First-principles data

## Se (space group #152)
r²SCAN+D4 results
remark: doubtful: it relaxed to a cell whose proportions differ from the given one's by over 8%
elastic constant C33: 87.71 GPa
elastic constant C44: 20.34 GPa
Poisson's ratio (Hill average): 0.266
expt.: C33 74.1 GPa (hexagonal, single crystal, 300 K), C44 18.3 GPa (single crystal), Poisson's ratio 0.27

## Ga2CS (space group #160), +1% uniaxial strain along [0001]
MS2 results
mean electron mass: 0.33 m_e

## Pb2HfTiO6 (space group #99)
r²SCAN results
theoretical smallest direct gap: 2.284 eV

## SiSe2 (space group #180)
PBEsol results
remark: without LO-TO splitting
top optical phonon: 472 cm-1
expt.: SiSe2 (bulk chain structure of edge-sharing tetrahedra, Ibam): highest zone-centre phonon 515 cm⁻¹ (Raman)

## LuSi2NbO8 (space group #119)
MACE-MPA-0 (machine-learned potential) results
energy of formation: -3.06 eV/atom

## CaH2O2 (space group #164), -0.75% biaxial strain in the (0001) plane
PBE+D3(BJ) results
volume: 10.5 Å³/atom
expt.: unstrained CaH2O2 (P-3m1): volume 10.96 Å³/atom (diffraction)

## AlB2-type MoB2
PBEsol results
density: 7.532 g/cm³
mean distance to the nearest neighbour: 1.960 Å
lattice constant a: 3.019 Å
lattice constant c: 3.284 Å
mean distance from the Mo site to its 12 nearest neighbours: 2.395 Å
expt.: density 7.78 g/cm³ (AlB2 type, X-ray density), a = 3, c = 3.1 Å (hexagonal)

## RbGaCuAs2 (space group #115)
WC results
remark: doubtful
density of states within about 0.2 eV of the Fermi level: 0.205 states/eV per atom

## ZrWMo2N4 (space group #10)
r²SCAN results
density of states within about 0.2 eV of the Fermi level: 0.449 states/eV per atom

## NbO (space group #221), +1% biaxial strain in the (001) plane
PBE results
density of states within about 0.2 eV of the Fermi level: 0.410 states/eV per atom
energy relative to the unstrained cell: 4.303 meV/atom
mean in-plane stress, positive in tension: 5.474 GPa

## TaNb3N4 (space group #65)
PET-MAD-S 1.6 (machine-learned potential) results
bulk modulus: 250 GPa

## Sc2AlN3 (space group #164)
PBE results
remark: doubtful: it includes the strain energy of another functional's geometry
energy of formation: -1.60 eV/atom

## Mn2ZrTiO6 (space group #146), -1.5% biaxial strain in the (0001) plane
revPBE results
largest spin moment on one atom: 4.178 μB

## fcc Pd, -3% biaxial strain in the (001) plane
MACE-MPA-0 (machine-learned potential) results
volume: 15.2 Å³/atom
expt.: unstrained Pd (Fm-3m): volume 14.71 Å³/atom (diffraction)

## rock-salt PbS (space group #225)
LDA results
lattice constant a: 5.845 Å
density: 7.958 g/cm³
mean distance to the nearest neighbour: 2.923 Å
expt.: a = 5.94 Å (300 K), density 7.6 g/cm³ (rock salt, 300 K)

## Rb4NCl (space group #12)
PBEsol results
volume: 45.6 Å³/atom

## ferroelectric LiNbO3 (space group R3c), -1.5% biaxial strain in the (10-10) plane, other dimensions held
PBEsol results
mean distance to the nearest neighbour: 1.904 Å
shortest distance from Li to its first shell of neighbours: 1.999 Å
longest distance from Li to its first shell of neighbours: 2.229 Å

## NbMn2Al (space group #225)
SevenNet-0 (machine-learned potential) results
volume: 13.5 Å³/atom

## Li3Fe3PdO8 (space group #166), +1.6% biaxial strain in the (0001) plane, other dimensions held
AM05+U results
net moment: 1.00 μB/atom

## MoSiC2 (space group #186)
SevenNet-l3i5 (machine-learned potential) results
lowest optical phonon at the zone centre (negative if imaginary): 52.93 cm⁻¹

## MgIn2GeO6 (space group R3)
PBEsol results
volume: 11.1 Å³/atom

## TiTe2, ultrathin sheet
WC results
work function: 4.84 eV

## TiZr2TaSi4 (space group #25), +1.6% uniaxial strain along [010]
PBE results
density of states within about 0.2 eV of the Fermi level: 0.534 states/eV per atom
energy relative to the unstrained cell: 1.663 meV/atom
uniaxial stress, positive in tension: 2.020 GPa

## Ru2Co2Cu3Al7 (space group #99), at 9 GPa
PBE results
net moment: 0.00 μB/atom

## InGa3Sb2N6 (space group #156), on the lattice of InGa3Al2N6
PBEsol results
density of states within about 0.4 eV of the Fermi level: 0.123 states/eV per atom

## Sr2NiBi2O6 (space group #64)
r²SCAN results
largest spin moment on one atom: 1.450 μB

## Tl2MnCoCl6 (space group #164)
PBE results
energy of formation: -0.93 eV/atom

## CsTe2O6 (space group #227)
r²SCAN+D4 results
energy of formation: -1.32 eV/atom

## MgSiN2 (space group #160)
PBE results
static permittivity: 9.6
expt.: MgSiN2 (Pna21): static permittivity 10 (powder)

## PbZnSnSe4 (space group #82)
HSE06@PBE results
theoretical smallest direct gap: 1.827 eV

## TaNbCN (space group #25), +1.2% biaxial strain in the (010) plane
PBEsol results
volume: 11.1 Å³/atom

## β-InSe
SevenNet-0+D3(BJ) (machine-learned potential) results
elastic constant C44: 3.11 GPa
Poisson's ratio (Hill average): 0.377